KBaNb2O6 (Fm-3m, No. 225)
functional: DFT (r2SCAN)
ρ_calc: 5.73 g/cm^3
decomposition energy (negative if stable): -3 meV per atom
E_coh per atom: 6.26 eV/atom
density of states at the Fermi energy: 0.19 per eV per atom

K2PdCl4 (I4/mmm)
functional: r²SCAN+rVV10
magnetic moment per atom: 0.00 μ_B/atom

TaCrSi (Pnma, No. 62)
functional: hybrid DFT (HSE06)
E_g^HSE06: 0.00 eV

Ag2BaO2 (I4_1/amd, No. 141)
functional: DFT-PBE
average volume per atom: 19.3 Å3/atom

CsCaP (P4/nmm, No. 129)
functional: DFT-PBE
ρ_calc: 3.20 g/cm^3
decomposition energy (negative if stable): -65 meV per atom
E_coh per atom: 2.85 eV/atom

K5AgAs2 (P63/mmc)
functional: r²SCAN+rVV10
average volume per atom: 34.0 Å3/atom

NaYCl4 (I4_1/a, No. 88)
functional: r²SCANh
computed bandgap energy: 5.69 eV

La3HfAs5 (P63/mcm), no spin
functional: DFT (r2SCAN)
ρ_calc: 7.41 g/cm^3
E_coh per atom: 5.08 eV/atom
density of states at the Fermi energy: 0.218 per eV per atom

Ca3Ir4Sn4 (I-43m, No. 217)
functional: DFT (r2SCAN)
enthalpy of formation: -0.56 eV/atom

β-Li3N (P6_3/mmc, No. 194)
functional: DFT (r2SCAN)
ρ_calc: 1.72 g/cm^3
E_coh per atom: 2.82 eV/atom
measured: Li3N (hexagonal, P6/mmm): density = 1.2954 g/cm³

Ba2SrMoO6 (R-3, No. 148)
functional: hybrid DFT (HSE06)
enthalpy of formation: -2.65 eV/atom

half-Heusler NaMgP (F-43m, No. 216)
functional: DFT (r2SCAN)
optical dielectric constant calculated with r2SCAN: 6.22

Mg7Ag (Im-3m)
functional: DFT (r2SCAN)
enthalpy of formation: -0.01 eV/atom

CoMnSe2 (R3m, No. 160)
functional: HSE06+D3
computed bandgap energy: 2.52 eV

LaPtSb (F-43m)
functional: DFT (r2SCAN)
enthalpy of formation: -1.30 eV/atom

Cs2AgYCl6 (Fm-3m, No. 225)
functional: G0W0 from r²SCAN
minimum direct gap from r²SCAN-based G₀W₀: 6.80 eV
ΔE_g (direct minus fundamental, G0W0 from r²SCAN): 0.47 eV

Cs6PtSeI2 (P21/m)
functional: r²SCAN+rVV10
magnetic moment per atom: 0.00 μ_B/atom

CuAlSnS4 (P222, No. 16)
functional: HSEsol
average volume per atom: 21.0 Å3/atom

MgSiF6 (R-3, No. 148)
functional: an optimally tuned hybrid
computed bandgap energy: 14.44 eV

SiO2 (Ima2, No. 46)
functional: DFT (r2SCAN)
magnetic moment per atom: 0.00 μ_B/atom

KCd4Tl (Cmcm, No. 63), spin polarisation off
functional: DFT (r2SCAN)
enthalpy of formation: -0.08 eV/atom

Li5Te2Br (R3m, No. 160)
functional: HSEsol
computed bandgap energy: 3.48 eV

Li2EuGeS4 (I-42m)
functional: r²SCAN+rVV10
average volume per atom: 20.2 Å3/atom

(C2H10N2)(Br2)Br2 (C2/c, No. 15)
functional: r²SCAN+rVV10
magnetic moment per atom: 0.00 μ_B/atom

NiAs-type VP, double counting: fixed, kelvin: 600
functional: PBEsol+DMFT at 600 K with a fixed double counting, paramagnetic
DMFT gap in the paramagnetic phase: 0.0 eV
effective mass enhancement from dynamical mean-field theory: 1.4
DMFT electronic specific heat coefficient per formula unit: 5.0 mJ/(mol K²)
maximum single-axis long-lived local moment of the paramagnetic phase from DMFT: 0.4 μ_B
largest single-axis instantaneous local moment from dynamical mean-field theory: 1.88 μ_B

LaRu2Ge2 (I4/mmm, No. 139)
functional: DFT (r2SCAN)
enthalpy of formation: -0.73 eV/atom

ReMnB (Pnma), no spin
functional: DFT-PBE
G-modulus: 169 GPa
Young modulus: 435 GPa

LiMg2Ge (Fm-3m, No. 225)
functional: DFT-PBE
average volume per atom: 19.2 Å3/atom

L10 MnPd (P4/mmm, No. 123)
functional: DFT (r2SCAN)
ρ_calc: 9.12 g/cm^3
E_coh per atom: 4.21 eV/atom
density of states at the Fermi energy: 0.115 per eV per atom

RhNbO4 (Cmcm, No. 63)
functional: DFT (r2SCAN)
magnetic moment per atom: 0.00 μ_B/atom

SmN (Fm-3m, No. 225)
functional: r²SCAN+rVV10
remark: 4f levels left out
computed smallest direct gap: 0.32 eV
measured: SmN (Fm-3m): smallest direct gap = 1.3 eV (film, optical reflection and transmission)

Li(NH3)Cl (Cmc2_1, No. 36)
functional: r²SCAN+rVV10
magnetic moment per atom: 0.00 μ_B/atom